Computed values

Task: estimate the DFT (r2SCAN) result for Al₆GaP₇ in R3m.
Answer: lowest optical phonon at the zone centre (negative if imaginary) 54.57 cm⁻¹, mean lattice thermal conductivity at 300 K 55.09 W/(m K), lattice thermal conductivity across the c axis at 300 K 66.19 W/(m K), lattice thermal conductivity along the c axis at 300 K 32.87 W/(m K) and mean lattice thermal conductivity at 300 K with a single isotope of each element 55.64 W/(m K)

Task: estimate the DFT (r2SCAN) result for Al₂PtCo in Pmc2₁.
Answer: resistivity at 300 K 20.1 μΩ cm

Q: What does DFT (PBEsol) give for AgBS₂ in I4̄2d?
A: The mean electronic relative permittivity is 8.086, the long-wavelength refractive index (mean over directions) is 2.844 and the birefringence (extraordinary less ordinary index) is -0.133.

Q: What does BLYP give for Ag2Hf2NbPO10 in C2?
A: The calculated band gap is 2.62 eV.

Q: What does r2SCAN+SOC give for Al₃MgSr₂ in Cm?
A: The density of states within about 0.4 eV of the Fermi level is 0.425 states/eV per atom.

Task: estimate the rev-vdW-DF2 result for RuMoTi₂ in P4/mmm.
Answer: energy of formation -0.42 eV per atom

Task: estimate the DFT (PBEsol) result for Nb₂YGe₂ in I4/mmm.
Answer: lowest optical phonon at the zone centre (negative if imaginary) 139.5 cm⁻¹, resistivity from phonons at 300 K (in the basal plane) 9.892 μΩ cm, resistivity from phonons at 300 K (along c) 24.52 μΩ cm, electron-phonon coupling constant λ 0.194 and electrons' mean free path at 300 K 16.36 nm

Q: What does r2SCAN+rVV10 give for FeAs₂O in Pmc2₁?
A: The calculated band gap is 0.47 eV.

Q: What does SevenNet-0 (machine-learned potential) give for Al₂InAs₂Sb in P3m1?
A: The elastic constant C44 is 17.86 GPa, the Poisson's ratio (Hill average) is 0.330, the Vickers hardness (empirical estimate) is 3.096 GPa, the longitudinal speed of sound in a polycrystal is 4.286 km/s, the transverse speed of sound in a polycrystal is 2.160 km/s and the elastic Debye temperature is 238.2 K.

Q: What does DFT (r2SCAN) give for CuInTe2 in I-42d?
A: The calculated band gap is 0.43 eV.
In the lab, it shows a band gap of 0.95 eV (chalcopyrite, 298 K).

Task: estimate the DFT (r2SCAN) result for Zn₂LaBaGe₂ in P3̄m1.
Answer: density 6.046 g/cm³, mean distance to the nearest neighbour 2.802 Å, lattice constant a 4.332 Å, lattice constant c 9.335 Å and mean distance from the Ge site to its 3 nearest neighbours 2.502 Å

Task: estimate the DFT (r2SCAN) result for Pd₃CdMgSi in R3m.
Answer: volume 16.2 Å³ per atom

Q: What does DFT (PBEsol) give for LaPdSb in F-43m?
A: The hole mass (harmonic mean over directions) is 0.187 m_e, the shear modulus (Hill average) is 36.79 GPa, the Young's modulus (Hill average) is 96.83 GPa, the elastic constant C11 is 153.2 GPa and the elastic constant C12 is 54.79 GPa.

Q: What does AM05 give for Zn₇MgS₅Se₃ in P3m1 (remark: doubtful: it includes the strain energy of another functional's geometry)?
A: The energy of formation is -0.76 eV per atom.

Task: estimate the hybrid DFT (HSE06) result for BaTiTa2O8 in P-3m1.
Answer: energy of formation -3.00 eV per atom

Q: What does TPSS give for PtTa in P4/mmm?
A: The density of states within about 0.2 eV of the Fermi level is 0.569 states/eV per atom and the mean Fermi velocity is 6.213 10⁵ m/s.

Q: What does vdW-DF2 give for Au₃SbSe₄ in I4̄2m?
A: The volume is 31.0 Å³ per atom.

Q: What does DFT (PBEsol) give for Cs2NiF6 in Fm-3m?
A: The volume is 19.2 Å³ per atom.

Q: What does DFT (PBEsol) give for PoGa₂S₄ in I4/m (+3.6% (001) biaxial strain, out-of-plane dimension fixed)?
A: The energy relative to the unstrained cell is 6.278 meV/atom and the mean in-plane stress, positive in tension is 1.056 GPa.

Task: estimate the DFT (r2SCAN) result for cinnabar mercury telluride (-2% isotropic strain within the (112̄0) plane).
Answer: volume 31.8 Å³ per atom
Experimentally, unstrained HgTe (F-43m) has a volume of 33.85 Å³/atom (diffraction).

Task: estimate the DFT (r2SCAN) result for Hf2IrNi3 in R-3m.
Answer: energy of formation -0.60 eV per atom

Q: What does DFT (PBEsol) give for AlGe₂Sb in I4̄2d (+1.6% (001) biaxial strain, out-of-plane dimension fixed)?
A: The energy relative to the unstrained cell is 5.212 meV/atom and the mean in-plane stress, positive in tension is 1.887 GPa.

Task: estimate the DFT (PBEsol) result for CuZrY in P4/nmm.
Answer: energy of formation -0.10 eV per atom

Q: What does DFT (PBEsol) give for In₃BP₃Sb in P3m1 (in the Ga₃BP₃Sb lattice)?
A: The lowest optical phonon at the zone centre (negative if imaginary) is -79.37 cm⁻¹.